DFT results

* MgCdZn₂S₄ (No. 38), (010)-plane biaxial strain: +3.6%: HSE06@PBE computed minimum direct band gap 2.589 eV
* LiSbTe2 (R-3m): GW (G0W0@PBE) computed minimum direct band gap 1.118 eV
* Zr₂Co₂PSb (No. 160): GW (G0W0@PBE) computed minimum direct band gap 1.358 eV
* zinc-blende AlP (F-43m), -0.8% uniaxial strain along [110]: GW (G0W0@PBE) computed minimum direct band gap 4.110 eV [expt.: unstrained AlP (cubic, F-43m): smallest direct gap = 3.6 eV (4.2 K, at Γ point)]
* RbKS3 (Cmc21): HSE06@PBE computed minimum direct band gap 2.454 eV
* YSc₂InN₄ (No. 47), (100)-plane biaxial strain: +1%: GGA-PBEsol computed minimum direct band gap 0.696 eV
* LiPN2 (I-42d): GW (G0W0@PBE) computed minimum direct band gap 6.164 eV
* InGa₃Al₂N₆ (No. 6), +1% strain applied along the [010] axis: HSE06@PBE computed minimum direct band gap 2.699 eV
* Mg₇ZnO₈ (No. 10): r²SCAN computed minimum direct band gap 4.676 eV
* In₇AlP₇As (No. 6): GGA-PBE computed minimum direct band gap 0.612 eV
* CdI2-type hafnium(IV) selenide: HSE03 computed minimum direct band gap 1.979 eV [expt.: smallest direct gap = 2.02 eV (1T, reflectivity)]
* Hg₂SnSe₄ (No. 82): GGA-PBEsol (remark: doubtful: the gap is so narrow that the bands may be crossed or inverted) computed minimum direct band gap 0.097 eV
* HfZr3O8 (I-42m), -2.4% biaxial strain in the (001) plane: PBE0 computed minimum direct band gap 6.812 eV
* 2H-carborundum, -0.75% strain applied along the [112̄0] axis: GLLB-SC computed minimum direct band gap 5.491 eV [expt.: unstrained SiC (3C, F-43m): smallest direct gap = 6.0 eV (298 K)]
* YLuTa₂O₈ (No. 5), (001)-plane biaxial strain: +1.2%: GGA-PBE computed minimum direct band gap 4.263 eV
* rock-salt RbBr (Fm-3m): PBE+D3(BJ) computed minimum direct band gap 4.330 eV [expt.: band gap = 7.4 eV (rocksalt)]
* WSSe (No. 187), (0001)-plane biaxial strain: -2%: SCAN computed minimum direct band gap 1.268 eV [expt.: WSSe (alloy, P63/mmc): optical gap = 1.77 eV (1 layer, micro-photoluminescence peak)]
* In₂Al₅PAs₆ (No. 8), +1.8% [100]/[010] shear strain: GGA-PBE computed minimum direct band gap 0.995 eV
* ScInN₂ (No. 166), (0001)-plane biaxial strain: +1.5%: PBE0 computed minimum direct band gap 4.151 eV
* ditantalum pentoxide (No. 65), P = 5 GPa: HSE06@PBE computed minimum direct band gap 4.609 eV [expt.: Ta2O5 (Amm2) at ambient pressure: band gap = 4.0 eV (powder, diffuse reflectance)]
* CdGeNAs (No. 156): PBE0 computed minimum direct band gap 1.116 eV
* SrCaSn2O6 (Fm-3m), at 2.5 GPa: r²SCAN computed minimum direct band gap 2.555 eV
* Ba₂ZrTiO₆ (No. 225), +0.5% strain applied along the [110] axis: r²SCAN computed minimum direct band gap 2.783 eV
* SnSi₂C₃ (No. 8): WC computed minimum direct band gap 1.241 eV
* SnO2 (Cc): HSE06@PBE computed minimum direct band gap 3.756 eV [expt.: SnO2 (P42/mnm): band gap = 3.5 eV (approximate)]
* Ce₂SnPbO₆ (No. 146): r2SCANh computed minimum direct band gap 2.240 eV
* Zn₅S₃SeTe (No. 44), (001)-plane biaxial strain: -0.5%: LAK computed minimum direct band gap 1.823 eV
* SnSi₃ (No. 160): GW (G0W0@PBE) computed minimum direct band gap 0.907 eV
* yttrium orthotantalate (No. 119): GW (G0W0@PBE) computed minimum direct band gap 4.506 eV [expt.: YTaO4 (C2/c): band gap = 5.0 eV (transmittance)]
* Se (P3121), +2% uniaxial strain along [0001], other dimensions held: optB88-vdW computed minimum direct band gap 0.385 eV [expt.: unstrained Se (P3221): smallest direct gap = 1.95 eV (at an unstated temperature)]
* InSbSeTe2, sheet, +1.5% biaxial strain in its plane: PW91 computed minimum direct band gap 0.921 eV
* wurtzite aluminium arsenide: PBEsol0 computed minimum direct band gap 3.262 eV [expt.: AlAs (zinc blende, F-43m): smallest direct gap = 3.03 eV (300 K)]